DFT results

NbMoF<sub>6</sub> [P4/mmm] | r2SCAN+U (remark: the magnetic order is undecided) | largest atom-resolved magnetic moment 1.73 Bohr magnetons | saturation magnetisation μ_0M_s 0.00 T | unsigned degree of spin polarisation at E<sub>F</sub> 0.0 %
FeCl2·2H2O [Immm] | r2SCAN+U+rVV10 | largest atom-resolved magnetic moment 3.40 Bohr magnetons | saturation magnetisation μ_0M_s 0.00 T | magnetic energy difference ΔE = E<sub>other</sub> − E<sub>FM</sub> (lowest-energy other order) -38 meV per magnetic atom [lab value: FeH4(ClO)2 (C2/m): saturation moment per atom = 0.4722 μB (in a saturating field, 4 K, static-field magnetization)]
Ba2CoFeO6 [R-3m] | r2SCAN+U | largest atom-resolved magnetic moment 3.86 Bohr magnetons | saturation magnetisation μ_0M_s 0.46 T | magnetic energy difference ΔE = E<sub>other</sub> − E<sub>FM</sub> (lowest-energy other order) 8 meV per magnetic atom
Ta<sub>2</sub>FeB<sub>7</sub> [R-3m] | r2SCAN meta-GGA | largest atom-resolved magnetic moment 1.77 Bohr magnetons | saturation magnetisation μ_0M_s 0.00 T | unsigned degree of spin polarisation at E<sub>F</sub> 0.0 % | magnetic energy difference ΔE = E<sub>other</sub> − E<sub>FM</sub> (lowest-energy other order) -19 meV per magnetic atom
PbMn2ZrO6 [Pmc21] | r2SCAN+rVV10 | largest atom-resolved magnetic moment 3.34 Bohr magnetons | saturation magnetisation μ_0M_s 0.83 T | unsigned degree of spin polarisation at E<sub>F</sub> 100 % | magnetic energy difference ΔE = E<sub>other</sub> − E<sub>FM</sub> (lowest-energy other order) 14 meV per magnetic atom
CrRuO4 [P21/c] | r2SCAN+U | largest atom-resolved magnetic moment 2.21 Bohr magnetons | saturation magnetisation μ_0M_s 0.00 T | unsigned degree of spin polarisation at E<sub>F</sub> 74 %
monoclinic La<sub>2</sub>NiMnO<sub>6</sub> | B3LYP | largest atom-resolved magnetic moment 2.67 Bohr magnetons | saturation magnetisation μ_0M_s 0.48 T | magnetic energy difference ΔE = E<sub>other</sub> − E<sub>FM</sub> (lowest-energy other order) 21 meV per magnetic atom [lab value: saturation moment per atom = 0.45 μB (cation-ordered double perovskite, powder, 5 K, magnetometry); La2NiMnO6 (double perovskite): ordered moment = 3 μB (ceramic, for Mn, neutron diffraction)]
Cs<sub>3</sub>Tl<sub>3</sub>Cr<sub>2</sub>Te<sub>6</sub> [P-62m] | r2SCAN meta-GGA | largest atom-resolved magnetic moment 3.19 Bohr magnetons | saturation magnetisation μ_0M_s 0.00 T | magnetic energy difference ΔE = E<sub>other</sub> − E<sub>FM</sub> (lowest-energy other order) -21 meV per magnetic atom
IrReO4 [Cmmm] | GGA-PBEsol (remark: the magnetic order is undecided) | largest atom-resolved magnetic moment 0.39 Bohr magnetons | saturation magnetisation μ_0M_s 0.00 T | unsigned degree of spin polarisation at E<sub>F</sub> 0.0 % | magnetic energy difference ΔE = E<sub>other</sub> − E<sub>FM</sub> (lowest-energy other order) -1 meV per magnetic atom
EuSO<sub>4</sub> [I4<sub>1</sub>/amd] | r2SCAN meta-GGA | largest atom-resolved magnetic moment 6.78 Bohr magnetons | saturation magnetisation μ_0M_s 0.97 T | magnetic energy difference ΔE = E<sub>other</sub> − E<sub>FM</sub> (lowest-energy other order) 1 meV per magnetic atom
NH<sub>5</sub>VSe<sub>2</sub>O<sub>7</sub> [P2<sub>1</sub>/m] | r2SCAN meta-GGA | largest atom-resolved magnetic moment 0.70 Bohr magnetons | saturation magnetisation μ_0M_s 0.00 T | magnetic energy difference ΔE = E<sub>other</sub> − E<sub>FM</sub> (lowest-energy other order) -3 meV per magnetic atom
V<sub>3</sub>Tc<sub>2</sub>F<sub>14</sub> [P-1] | r2SCAN+U | largest atom-resolved magnetic moment 2.06 Bohr magnetons | saturation magnetisation μ_0M_s 0.14 T | magnetic energy difference ΔE = E<sub>other</sub> − E<sub>FM</sub> (lowest-energy other order) -63 meV per magnetic atom
MoTcBr<sub>7</sub> [Cm] | r2SCAN+rVV10 | largest atom-resolved magnetic moment 1.69 Bohr magnetons | saturation magnetisation μ_0M_s 0.00 T
CsCuTiF<sub>7</sub> [Cmcm] | r2SCAN+U | largest atom-resolved magnetic moment 0.73 Bohr magnetons | saturation magnetisation μ_0M_s 0.00 T | magnetic energy difference ΔE = E<sub>other</sub> − E<sub>FM</sub> (lowest-energy other order) -76 meV per magnetic atom
EuB<sub>2</sub>O<sub>3</sub>F<sub>2</sub> [P2<sub>1</sub>] | r2SCAN meta-GGA (remark: the magnetic order is undecided) | largest atom-resolved magnetic moment 6.77 Bohr magnetons | saturation magnetisation μ_0M_s 1.03 T | magnetic energy difference ΔE = E<sub>other</sub> − E<sub>FM</sub> (lowest-energy other order) 0.0 meV per magnetic atom
UCoC<sub>2</sub> [P4/nmm] | r2SCAN meta-GGA | largest atom-resolved magnetic moment 1.01 Bohr magnetons | saturation magnetisation μ_0M_s 0.00 T | unsigned degree of spin polarisation at E<sub>F</sub> 0.0 % | magnetic energy difference ΔE = E<sub>other</sub> − E<sub>FM</sub> (lowest-energy other order) -39 meV per magnetic atom
KTlCrCl<sub>4</sub> [P2<sub>1</sub>] | r2SCAN+rVV10 | largest atom-resolved magnetic moment 3.41 Bohr magnetons | saturation magnetisation μ_0M_s 0.00 T | magnetic energy difference ΔE = E<sub>other</sub> − E<sub>FM</sub> (lowest-energy other order) -2.6 meV per magnetic atom
ZnCrS<sub>2</sub> [I2<sub>1</sub>2<sub>1</sub>2<sub>1</sub>] | r2SCAN+rVV10 | largest atom-resolved magnetic moment 3.30 Bohr magnetons | saturation magnetisation μ_0M_s 0.59 T | unsigned degree of spin polarisation at E<sub>F</sub> 100 % | magnetic energy difference ΔE = E<sub>other</sub> − E<sub>FM</sub> (lowest-energy other order) 5 meV per magnetic atom
Li3Mn2ZnP3 [Imm2] | r2SCAN+rVV10 | largest atom-resolved magnetic moment 3.78 Bohr magnetons | saturation magnetisation μ_0M_s 0.00 T | magnetic energy difference ΔE = E<sub>other</sub> − E<sub>FM</sub> (lowest-energy other order) -535 meV per magnetic atom
CaCrF<sub>6</sub> [R-3] | r2SCAN meta-GGA | largest atom-resolved magnetic moment 1.62 Bohr magnetons | saturation magnetisation μ_0M_s 0.20 T | magnetic energy difference ΔE = E<sub>other</sub> − E<sub>FM</sub> (lowest-energy other order) 1 meV per magnetic atom
NiTi<sub>3</sub>S<sub>6</sub> [P-31c] | r2SCAN meta-GGA | largest atom-resolved magnetic moment 0.93 Bohr magnetons | saturation magnetisation μ_0M_s 0.02 T | unsigned degree of spin polarisation at E<sub>F</sub> 57 % | magnetic energy difference ΔE = E<sub>other</sub> − E<sub>FM</sub> (lowest-energy other order) 20 meV per magnetic atom
Cr<sub>6</sub>CSb<sub>2</sub>N [Fm-3m] | GGA-PBE | largest atom-resolved magnetic moment 1.15 Bohr magnetons | saturation magnetisation μ_0M_s 0.00 T | unsigned degree of spin polarisation at E<sub>F</sub> 0.0 % | magnetic energy difference ΔE = E<sub>other</sub> − E<sub>FM</sub> (lowest-energy other order) -28 meV per magnetic atom
CrOs<sub>2</sub>Be [Fm-3m] | r2SCAN meta-GGA (remark: the magnetic order is undecided) | largest atom-resolved magnetic moment 0.50 Bohr magnetons | saturation magnetisation μ_0M_s 0.09 T | unsigned degree of spin polarisation at E<sub>F</sub> 48 % | magnetic energy difference ΔE = E<sub>other</sub> − E<sub>FM</sub> (lowest-energy other order) 0.0 meV per magnetic atom
NaMnCd<sub>3</sub>P<sub>3</sub> [R3m] | r2SCAN+rVV10 | largest atom-resolved magnetic moment 4.05 Bohr magnetons | saturation magnetisation μ_0M_s 0.00 T | magnetic energy difference ΔE = E<sub>other</sub> − E<sub>FM</sub> (lowest-energy other order) -115 meV per magnetic atom